Computed values

1. hexagonal Cu1 Ga3 Ge2 La3 (P-62m, No. 189): r2SCAN meta-GGA nearest-neighbour bond length d(Cu–Ga) 2.71 Å, nearest-neighbour bond length d(La–Cu) 2.94 Å, nearest-neighbour bond length d(Ga–Ge) 2.95 Å
2. monoclinic Ge1 Li4 O6 Rh1 (C2, No. 5): r2SCAN meta-GGA number of 4d electrons per rhodium atom in filled states 7.0, rhodium 4d band centre (filled states only, valence band top at zero) -3.29 eV, number of 4s electrons per germanium atom in filled states 0.6, germanium 4s band centre (filled states only, valence band top at zero) -7.95 eV, number of 4p electrons per germanium atom in filled states 0.9, germanium 4p band centre (filled states only, valence band top at zero) -5.48 eV
3. monoclinic Ca1 K2 Te4 Th1 (P2/m, No. 10): r2SCAN+rVV10 me*[010] 0.43 m0, me* along [101] 0.66 m0, electron effective mass at 3° from [10−1] 5.7 m0
4. SrMgGaGe2 (I-4m2): r2SCAN meta-GGA volume-normalized absorption cross section of a small nanosphere in water (400–700 nm) 9.7 μm²/μm³, volume-normalized absorption cross section of a small nanosphere in water (700–1350 nm) 6.0 μm²/μm³
5. V6O7F5 (P1): r2SCAN+U opposite-spin valence band edge below the VBM 2.51 eV, opposite-spin conduction band edge above the CBM 1.44 eV
6. monoclinic C20H16N2 (P21, No. 4): r2SCAN+rVV10 convex hull distance ΔE_hull 193 meV atom⁻¹, cohesive energy (E_coh) 5.26 eV/atom, calculated density 1.31 g cm⁻³
7. monoclinic Ba1 O56 P4 W16 (C2/m, No. 12): r2SCAN+U V/N 13.7 Å³ per atom [measured: volume = 13.48 Å³/atom (diffraction)]
8. monoclinic Ca1 Cl1 Fe1 O2 (C2/m, No. 12): r2SCAN+U number of 3d electrons per iron atom in filled states 5.7, iron 3d band centre (filled states only, valence band top at zero) -5.43 eV, number of 2p electrons per oxygen atom in filled states 5.2, oxygen 2p band centre (filled states only, valence band top at zero) -2.54 eV, number of 3p electrons per chlorine atom in filled states 5.8, chlorine 3p band centre (filled states only, valence band top at zero) -2.34 eV
9. CaMg11Zn (C2/m): r2SCAN meta-GGA volume-normalized absorption cross section of a small nanosphere in water (400–700 nm) 8.2 μm²/μm³, volume-normalized absorption cross section of a small nanosphere in water (700–1350 nm) 2.1 μm²/μm³
10. orthorhombic Mg2 Ni1 Ru1 Sb2 (Ibam, No. 72): r2SCAN meta-GGA avg. Bader vol. (Mg) 6.3 Å^3, avg. Bader vol. (Ni) 15.6 Å^3, avg. Bader vol. (Ru) 21.3 Å^3, avg. Bader vol. (Sb) 31.9 Å^3
11. triclinic N6 Pu1 Th3 (P-1, No. 2): r2SCAN meta-GGA absolute local spin moment on Pu including SOC 2.06 μ_B
12. monoclinic Bi1 Cu1 Li4 O6 (C2, No. 5): r2SCAN meta-GGA number of 6s electrons per bismuth atom in filled states 1.0, bismuth 6s band centre (filled states only, valence band top at zero) -8.78 eV, number of 6p electrons per bismuth atom in filled states 1.1, bismuth 6p band centre (filled states only, valence band top at zero) -4.21 eV, number of 3d electrons per copper atom in filled states 8.9, copper 3d band centre (filled states only, valence band top at zero) -3.34 eV
13. monoclinic C16H12CoN2O4 (Cc, No. 9): r2SCAN+rVV10 number of 2p electrons per carbon atom in filled states 2.5, carbon 2p band centre (filled states only, valence band top at zero) -5.64 eV, number of 2p electrons per oxygen atom in filled states 4.7, oxygen 2p band centre (filled states only, valence band top at zero) -3.82 eV
14. tetragonal Cr1 Cu1 O6 Sb1 (P42nm, No. 102): r2SCAN+U convex hull distance ΔE_hull 55 meV atom⁻¹, calculated density 6.01 g cm⁻³, E_form (SOC) -1.475 eV/atom
15. LaNb4O6 (P4/mmm): r2SCAN meta-GGA number of 5d electrons per lanthanum atom in filled states 1.0, normalized first moment of the occupied La 5d projected density of states about EF -6.19 eV, number of 4f electrons per lanthanum atom in filled states 0.3, normalized first moment of the occupied La 4f projected density of states about EF -3.42 eV, number of 4d electrons per niobium atom in filled states 3.5, normalized first moment of the occupied Nb 4d projected density of states about EF -3.75 eV
16. monoclinic Bi1 Zr3 (P21/m, No. 11): r2SCAN meta-GGA reflectance at a wavelength of 450 nm 50 %, reflectance at a wavelength of 550 nm 49 %, reflectance at a wavelength of 633 nm 50 %, reflectance at a wavelength of 650 nm 50 %
17. Rb2CrF6 (Fm-3m): HSE06 hybrid DFT max abs(m) in Cr atomic spheres 1.63 μ_B
18. tetragonal Cu4 Ga4 Sr1 (I4/m, No. 87): r2SCAN meta-GGA computed energy band gap 0.00 eV
19. tetragonal Ru1 Ta3 (P4/mmm, No. 123): r2SCAN meta-GGA hyperbolic bandwidth 0.00 eV, interband ε2 averaged over 800–2500 nm 47
20. Cd2SnGeAs4 (I-4): r2SCAN+rVV10 avg. Bader vol. (Cd) 23.2 Å^3, avg. Bader vol. (Sn) 25.0 Å^3, avg. Bader vol. (Ge) 19.5 Å^3, avg. Bader vol. (As) 30.1 Å^3
21. monoclinic As1 Cu1 Se3 Tl1 (P21/m, No. 11): r2SCAN+rVV10 real permittivity ε′ at 633 nm 19, Im(ε) at 633 nm 11
22. tetragonal B2 Ga1 Ir5 Mn2 (P4/mbm, No. 127): r2SCAN meta-GGA N(EF) 0.23 per eV per atom
23. orthorhombic Ba1 Ca1 O7 Ta2 (Immm, No. 71): r2SCAN meta-GGA 44 component of the elastic stiffness tensor in Voigt notation 70.3 GPa, 55 component of the elastic stiffness tensor in Voigt notation 41.8 GPa, 66 component of the elastic stiffness tensor in Voigt notation 81.6 GPa
24. orthorhombic Au14 In1 Pd1 (Amm2, No. 38): r2SCAN meta-GGA heat of formation -0.07 eV/atom
25. CaPt2In2 (P21/m): r2SCAN meta-GGA plasma frequency 4.46 eV, root-mean-square Fermi velocity 6.64 ×10⁵ m/s, ρ0λ product 17.4 ×10⁻¹⁶ Ω m², smallest principal plasma frequency 2.85 eV, ħω_p (max) 5.13 eV, ρλ along the most favorable axis 13.6 ×10⁻¹⁶ Ω m²
26. tetragonal ordered KCaAs0.5P0.5 (P4mm, No. 99): r2SCAN+rVV10 number of 3p electrons per phosphorus atom in filled states 4.9, phosphorus 3p band centre (filled states only, valence band top at zero) -0.54 eV
27. tetragonal Mn2 Nd1 Si2 (I4/mmm, No. 139): r2SCAN meta-GGA imaginary dielectric function ε2 (interband only) at 3 eV 13, imaginary dielectric function ε2 (interband only) at 5 eV 11
28. Ca4Pd2Au5 (P2/m): r2SCAN meta-GGA V/N 22.1 Å³ per atom
29. Cu7Ag (Cmmm): r2SCAN meta-GGA number of 3d electrons per copper atom in filled states 9.8, normalized first moment of the occupied Cu 3d projected density of states about EF -2.89 eV, number of 4d electrons per silver atom in filled states 9.8, normalized first moment of the occupied Ag 4d projected density of states about EF -5.55 eV
30. orthorhombic Ce4 Ge6 Mg5 (Cmc21, No. 36): r2SCAN meta-GGA nearest-neighbour spacing d(Ge–Ge) 2.55 Å, nearest-neighbour bond length d(Mg–Ge) 2.62 Å, nearest-neighbour bond length d(Ce–Ge) 3.06 Å
31. rhombohedral Cr1 Mo1 N4 Rb2 (R3, No. 146): r2SCAN meta-GGA Néel transition temperature 87 K, T_MFA 125 K, TCW -304 K, spin wave (SW) bandwidth WSW 63 meV, maximum magnon velocity v_max 46 km s⁻¹
32. K2NiF4-type Ba2RuO4: r2SCAN meta-GGA TCW 401 K